Calculations on Sr3InP3 in Pnma with r2SCAN+rVV10, without spin-orbit coupling, over all directions yield an electron effective mass of 0.37 mₑ.
Calculations on c-Hf3N4 with r²SCAN yield a κ_L along the highest-κ direction at 300 K (r2SCAN, BTE) of 6.76 W/(m·K).
With r2SCANh, we obtain for ordered AgIn0.5Ga0.5O2 in P-3m1 an optical permittivity ε_opt of 4.99, a lowest Γ-point optical vibrational wavenumber of 27 1/cm and a top of the phonon spectrum at Γ with the LO–TO correction applied of 684 1/cm.
With DD-RSH-CAM with spin-orbit coupling, we obtain for La3BiO7 in Cmcm a calculated energy by which the lowest direct gap exceeds the band gap with the DD-RSH-CAM functional of 0.22 eV.
Calculations on the (10-12) surface of K2Mg2Si2O7 in P-31m with r²SCAN yield a surface energy σ of 1.07 J/m².
With r²SCAN, we obtain for YMoN2 in C2/m a density ρ of 7.46 g/cc, an energy relative to competing phases of 174 meV per atom, an atomisation energy per atom of 5.97 eV/atom and a DOS at E_F of 0.17 per eV per atom.
Calculations on GeMo2O8 in P2/c with r²SCAN yield a bulk modulus of 130 GPa.
Calculations on cubic Laves phase SrPd2 in Fd-3m with r²SCAN yield a bulk modulus of 91 GPa.
With Boltzmann equation in the hybrid HSE06, we obtain for ordered Ga0.75Al0.25P in P-43m (temperature: 300) an average lattice thermal conductivity at 300 K (HSE06) of 62.93 W/(m·K), a LTC in the most thermally resistive direction at 300 K from the phonon Boltzmann equation at the HSE06 level of 62.93 W/(m·K), a ratio of maximum to minimum directional lattice thermal conductivity at 300 K from the Boltzmann transport equation with HSE06 of 1.00, an avg. phonon linewidth/frequency (300 K, BTE, HSE06) of 0.56 % and a ratio of coherences' conductivity κ_C to total lattice thermal conductivity at 300 K (Boltzmann equation, HSE06) of 0.34 %.
With HSE, we obtain for AgCuHgSiS4 in I-4 (temperature: 300) a κ_L along the highest-κ_L direction (BTE, HSE06, 300 K) of 1.26 W/(m·K), a κ_L,avg (300 K, isotopically pure, BTE, HSE06) of 1.12 W/(m·K), a fraction of the scattering of heat-carrying phonons arising from four-phonon (4ph) processes in an HSE06 Boltzmann transport calculation at 300 K of 26.3 %, a HSE06 BTE mean free path Λ_50 at 50% thermal conductivity accumulation at 300 K of 50.5 nm, an aa component of the lattice thermal conductivity tensor at 300 K (phonon Boltzmann equation, DFT-HSE06) of 1.26 W/(m·K) and a κ_L along b at 300 K (BTE, HSE06) of 1.26 W/(m·K).
Calculations on the (11-20) surface of TlAsF6 in R-3 with r2SCAN+rVV10 yield a VBM depth below vacuum of 8.87 eV.
Calculations on AgIrF7 in Pnma with r2SCAN0 yield a maximum local magnetic moment of 0.93 Bohr magnetons, a spontaneous magnetization of 0.00 T and an energy gain of the FM state over the most stable alternative spin configuration of -26 meV per magnetic atom.
With HSE, we obtain for Sr2Zn3O5 in Immm a calculated smallest direct gap of 2.61 eV.
With r²SCAN, we obtain for zincblende MgSe an atomic volume of 26.2 Å³/atom.
With r²SCAN, we obtain for the (01-12) surface of MnFe8 in R-3 a surface energy σ of 2.39 J/m².
With r2SCAN+DMFT at 600 K with a fixed double counting, paramagnetic, with an assumed rate for phonons, we obtain for Co2TiSi in Fm-3m (remark: with mostly assumed scattering) a DMFT resistivity at 600 K of 104 μΩ·cm.
With HSE, we obtain for Cs4P2Se9 in C2/c a calculated smallest direct gap of 2.44 eV.
With r²SCAN, we obtain for CaSnGeO5 in C2/c a density ρ of 5.03 g/cc, an energy relative to competing phases of -16 meV per atom and an atomisation energy per atom of 5.23 eV/atom.
In experiments on MgS (rock-salt, Fm-3m), the formation enthalpy is -351 kJ/mol (298 K). With r²SCAN, we obtain for wurtzite MgS an E_form of -1.65 eV/atom.
With HSE, we obtain for MgZn2P2 in P-3m1 an E_form of -0.47 eV/atom.
With r²SCAN, we obtain for Li2NiGa in F-43m a bulk modulus of 73 GPa.
Experimentally, YF3 (Pnma) has a formation enthalpy of -1718.8 kJ/mol (298 K). Calculations on YF3 in P-3c1 with r2SCAN0 yield an E_form of -4.58 eV/atom.
Calculations on Mg2Te3O8 in C2/c with perturbation theory (r2SCAN) yield an ε_∞ used in AMSET of 3.7.
Calculations on Suzuki phase Li6MgBr8 with HSE yield an atomic volume of 22.2 Å³/atom.
Calculations on Ba3Tm4O9 in R32 with r²SCAN (remark: 4f moments left out) yield a magnetization M of 0.00 μB per atom.
Calculations on Pr2ZnSb4 in P-4m2 with r2SCAN, with independent particles yield a k_film(365 nm) of 2.59 and a film RI at 365 nm of 2.99.
Experiment gives MgWO4 (P2/c) a volume of 10.98 Å³/atom (diffraction). Calculations on wolframite-type MgWO4 in P2/c with r2SCAN+U yield an atomic volume of 10.9 Å³/atom.
Calculations on CdIn5O8 in F-43m with phonons alone in PBEsol, at 300 K yield an electron mean free path at 300 K of 14.2 nm.
With r2SCAN+D4, we obtain for the (01-12) surface of Ac2Ge2Te in R-3m a surface energy σ of 0.68 J/m².
With r2SCAN+D4, we obtain for the (10-2) surface of TiS3 in P21/m a surface energy σ of 0.31 J/m².
With r²SCAN, we obtain for Y3RuCu2 in P4/mmm an atomic volume of 20.4 Å³/atom.
With GGA-PBEsol, we obtain for the (4 0 -1) surface of LaCu2In2 in C2/m a workfunction of 3.86 eV.